| Formula | Symmetry | Theory | Result | measured |
|---|---|---|---|---|
| C1 Se2 Ta2 | P-3m1, No. 164 | r2SCAN+rVV10 | volume 17.3 Å³/atom | - |
| Ca1 F6 Sn2 | P-1, No. 2 | hybrid DFT (HSE06) | calculated smallest valence-to-conduction band separation at the same k-point 4.37 eV | - |
| Tc2 V3 | P4/mmm, No. 123 | DFT (r2SCAN) | crystal density 8.58 g/cm^3; decomposition energy ΔE_d (compound minus competing phases) 29 meV/atom; cohesive energy 5.70 eV atom⁻¹; total DOS at the Fermi energy 0.45 per eV per atom | - |
| Ir1 Lu2 Mg2 | I4/mmm, No. 139 | r2SCAN+rVV10 | volume 22.2 Å³/atom | - |
| Sb4 Te3 Y1 | Pm-3m, No. 221 | DFT (PBE) | net magnetization 0.00 Bohr magnetons per atom | - |
| Ti3PdBe3Si2 | P-62m | a learned potential, which relaxed it where DFT didn't | relaxed volume (MLIP only) 12.85 Å³/atom; MLIP formation energy of the MLIP-relaxed structure -0.538 eV atom⁻¹; distance to the convex hull for the structure optimised solely with a machine-learnt potential 48 meV/atom | - |
| Sc1 Te2 Tl1 | I4/mcm, No. 140 | DFT (r2SCAN) | electronic dielectric constant 9.75 | - |
| CaSnO3 | Pnma | hybrid DFT (HSE06) | calculated band gap 4.19 eV | optical gap 4.44 eV (at an unstated temperature) |
| Bi2 K3 O12 P3 | C2/c, No. 15 | r2SCAN, of the electrons alone, at long wavelengths | RI 1.796; linear birefringence 0.049 | - |
| Rb2I2ClF3 | Pm | r2SCAN+rVV10 | formation enthalpy -1.81 eV atom⁻¹ | - |
| Pd4Cu3In | P4/mmm | DFT (r2SCAN) | ρ_ph(300 K) along the best-conducting direction (r2SCAN) 2.89 μΩ·cm; r2SCAN electrical resistivity anisotropy ratio (max/min) 1.18; phonon contribution to the resistivity at 77 K (Ziman formula, r2SCAN meta-GGA) 0.60 μΩ·cm; phonon-limited (1/ρ)(dρ/dT) at T = 300 K from r2SCAN 0.352 % per K; Drude transport lifetime τ_tr at T = 300 K 40.0 fs; r2SCAN plasma frequency 6.17 eV | - |
| LiGd2S3 | C2/c | DFT (r2SCAN) | formation enthalpy -2.14 eV atom⁻¹ | - |